## RhSbTe [Pmn21], no spin
r2SCAN+rVV10 results
atomic volume: 22.9 Å³ per atom

## Ge2VO6 [C2/c]
r2SCAN+U results
atomic volume: 12.6 Å³ per atom

## VO2 [Cmcm]
r2SCAN+U results
atomic volume: 11.9 Å³ per atom
experimental value: VO2 (P21/c): volume = 9.84 Å³/atom (diffraction)

## CoScZrO5 [P21/c]
r2SCAN+U results
atomic volume: 10.8 Å³ per atom

## Mo3Cr [P4/nmm]
DFT (r2SCAN) results
atomic volume: 15.1 Å³ per atom

## TiMoSi2 [Pnma], no spin
DFT (r2SCAN) results
atomic volume: 14.3 Å³ per atom

## Cu2MoO5 [I41/a]
r2SCAN+U results
atomic volume: 11.8 Å³ per atom

## Co2RhSi [P21/m]
DFT (r2SCAN) results
atomic volume: 11.8 Å³ per atom

## Al2SiTe [I-42d]
r2SCAN+rVV10 results
atomic volume: 26.2 Å³ per atom

## MnAl2 [P4/nmm]
DFT (r2SCAN) results
atomic volume: 14.2 Å³ per atom

## Nd2PdPb [Pnma]
DFT (r2SCAN) results
atomic volume: 28.7 Å³ per atom

## AgNbSiS4 [Amm2]
r2SCAN+rVV10 results
atomic volume: 19.9 Å³ per atom

## Ba2OTe [P4/nmm]
DFT (r2SCAN) results
atomic volume: 32.4 Å³ per atom
experimental value: volume = 31.49 Å³/atom (200 K, diffraction)

## Ca3IrO5 [Pnma]
DFT (r2SCAN) results
atomic volume: 14.1 Å³ per atom

## Sr2YGaO5 [P4/nmm], no spin
r2SCAN+U results
atomic volume: 14.1 Å³ per atom

## Si2Se3 [R-3]
r2SCAN+rVV10 results
atomic volume: 26.2 Å³ per atom

## W3Ni [Cmmm]
DFT (r2SCAN) results
atomic volume: 14.6 Å³ per atom

## Pt2ScInTe5 [C2/m], no spin
r2SCAN+rVV10 results
atomic volume: 26.2 Å³ per atom

## HoCdMnScO6 [P21/c]
r2SCAN+U results
atomic volume: 11.2 Å³ per atom

## CaTi2Te5 [Cm]
DFT (r2SCAN) results
atomic volume: 29.6 Å³ per atom

## Hf6V2Ge [P63/mmc]
DFT (r2SCAN) results
atomic volume: 19.8 Å³ per atom

## FeScSe3 [Cmc21]
r2SCAN+rVV10 results
atomic volume: 24.3 Å³ per atom

## SrZnO [Cmcm]
DFT (r2SCAN) results
atomic volume: 16.4 Å³ per atom

## SiO2 [I41/amd]
DFT (r2SCAN) results
atomic volume: 8.5 Å³ per atom
experimental value: SiO2 (P3221): volume = 12.56 Å³/atom (diffraction)